GGA-PBEsol gives B20 ruthenium monosilicide (+1.5% [001] uniaxial strain) a strain energy of 1.688 meV atom⁻¹ and a uniaxial stress σ (positive in tension) of 2.841 GPa.
GGA-PBEsol predicts that Hf2N2Te (Immm) has a direction-averaged hole mass mh (harmonic mean) of 0.652 mₑ, a GH of 55.92 GPa, an E_VRH of 146.1 GPa, a Poisson's ratio νH in the Hill approximation of 0.306 and a longitudinal wave velocity of the polycrystalline aggregate of 4.685 km/s.
DFT-LDA gives ZrGa2Ge (P4/mmm) a D(E) averaged from about 0.2 eV below to about 0.2 eV above EF of 0.440 states/eV per atom.
MS-B86bl gives Mg2NiN2 (C2/m) ((001) biaxial strain, ε = +3%) a D(E) averaged from about 0.2 eV below to about 0.2 eV above EF of 0.129 states/eV per atom.
HSE06 hybrid DFT gives chalcostibite copper antimony disulfide ((100) biaxial strain, ε = +1.2%) a calculated direct band gap of 1.480 eV. In the lab, unstrained CuSbS2 (orthorhombic chalcostibite, Pnma) shows a smallest direct gap of 1.41 eV (powder, UV-VIS-NIR diffuse reflectance).
HSEsol gives ScMoN3 (Ama2) a calculated band-gap energy of 1.63 eV.
r2SCAN meta-GGA predicts that Rb2ZrClI3Br2 (Cm) (+3% strain along [001], no Poisson relaxation) has a frequency of the lowest Γ-point optical mode (negative values denote imaginary frequencies) of 14.64 cm-1, a ⟨ε∞⟩ of 3.355 and a zero-frequency electronic refractive index (directional average) of 1.832.
r2SCAN-L predicts that HfTi2C2N (P3m1) has a D(E) averaged from about 0.2 eV below to about 0.2 eV above EF of 0.221 states/eV per atom.
GGA-PBEsol predicts that Lu2S (P6_3mc) has a ρλ perpendicular to the c-axis of 25.74 10⁻¹⁶ Ω m², a c-axis resistivity–mean free path product of 26.12 10⁻¹⁶ Ω m², a Poisson's ratio νH in the Hill approximation of 0.294, a longitudinal wave velocity of the polycrystalline aggregate of 3.642 km/s, a transverse elastic wave velocity in the polycrystal of 1.966 km/s and a Debye temperature derived from elastic moduli of 231.2 K.
GAM gives Ga3AlAs2Sb2 (R3m) (-1% [1-100] uniaxial strain) a strain energy of 0.721 meV atom⁻¹ and a uniaxial stress σ (positive in tension) of -0.762 GPa.
rMS-RPBEl predicts that palladium ((111) biaxial strain, ε = +1.5%) has a ρλ perpendicular to the c-axis of 4.734 10⁻¹⁶ Ω m², a c-axis resistivity–mean free path product of 3.621 10⁻¹⁶ Ω m², a strain energy of 5.044 meV atom⁻¹ and a mean biaxial stress (tension positive) of 3.592 GPa.
HSE06 hybrid DFT gives KAu2 (Imma) (remark: without LO-TO splitting) a highest phonon wavenumber at q = 0 (without LO–TO splitting) of 138 cm-1.